Simulation summary

Compound, Space group, Theory, Remark, Formation energy [eV per atom], observed
ZnCS3, R-3c, PBE+D4, doubtful: it includes the strain energy of another functional's geometry, -0.11, -
orthorhombic IrCu, "Pmmn, no. 59", r2SCAN meta-GGA, -, 0.11, -
MgBeSe2, P3m1, MS2, -, -1.04, -
hexagonal IrPt, "P-6m2, no. 187", PET-OMat-S (machine-learned potential), -, 0.16, -
tetragonal Sc₂GaN₃, "I4/mmm, no. 139", LAK, doubtful: it includes the strain energy of another functional's geometry, -1.39, -
tetragonal GePbC₂, "P-4m2, no. 115", LAK, -, 1.03, -
tetragonal AgInTe₂, "I-42d, no. 122", GGA-PBEsol, -, -0.22, "formation enthalpy = -115.1 kJ/mol (powder, 298 K, solid-state EMF at 420-489 K)"
Ag2PtCl6, Fm-3m, PET-OMat-S (machine-learned potential), -, -0.50, -
A15 V3Au, Pm-3n, GGA-PBEsol, -, -0.09, -
YCuAs2, P4/nmm, DFT-LDA, -, -0.90, -
rhombohedral Al₂PN, "R3m, no. 160", r2SCAN meta-GGA, -, -0.83, -
TiAg2Al, P4mm, GGA-PBEsol, -, -0.17, -
cubic LiHgN, "F-43m, no. 216", PET-OMAD-S (machine-learned potential), -, 0.26, -
LuIn3, Pm-3m, AM05, doubtful: it includes the strain energy of another functional's geometry, -0.38, -
tetragonal Ga₂AlNAs₂, "I-4m2, no. 119", PET-OMAD-S+D3(BJ) (machine-learned potential), -, -0.20, -
MgHgS2, P-4m2, PBE+D3(BJ), -, -0.83, -
tetragonal Li₂CaPbO₄, "I-42m, no. 121", r2SCAN meta-GGA, doubtful: it includes the strain energy of another functional's geometry, -2.01, -
C40 NbSi₂, -, GGA-PBE, -, -0.56, formation enthalpy = -138 kJ/mol (298 K)
hexagonal TaVC₂, "P-6m2, no. 187", r2SCAN meta-GGA, -, -0.51, -
AlN, -, r2SCAN meta-GGA, -, -1.69, "formation enthalpy = -318 kJ/mol, or -1.648 eV/atom (hexagonal, 298 K)"
trigonal Ti₂AgAl, "P3m1, no. 156", r2SCAN meta-GGA, -, -0.10, -
tetragonal ZnAlInSe₄, "I-4, no. 82", rev-vdW-DF2, -, -0.70, -
tetragonal NbWGe₄, "P4/mmm, no. 123", MACE-MPA-0 (machine-learned potential), -, -0.12, -
2H-Si₀.₅Ge₀.₅, -, r2SCAN meta-GGA, -, 0.03, -
tetragonal Ti₂Mo₂CN, "I-4m2, no. 119", r2SCAN meta-GGA, -, -0.66, -
L12 Pt3Zn, Pm-3m, GGA-PBEsol, -, -0.32, -
monoclinic ordered Mg₀.₇₅Zn₀.₂₅Se, "Cm, no. 8", GGA-PBEsol, -, -1.07, -
Hg3STe2, I-4m2, GGA-PBEsol, -, -0.13, -
tetragonal Ti₂RuMo, "P4/mmm, no. 123", DFT-LDA, -, -0.43, -
rhombohedral TiTaVC₂, "R3m, no. 160", PET-OMat-S (machine-learned potential), -, -0.61, -
CuGeP2, I-42d, revTPSS, doubtful: it includes the strain energy of another functional's geometry, 0.05, -
W2CSi, P-6m2, r2SCAN meta-GGA, -, 0.02, -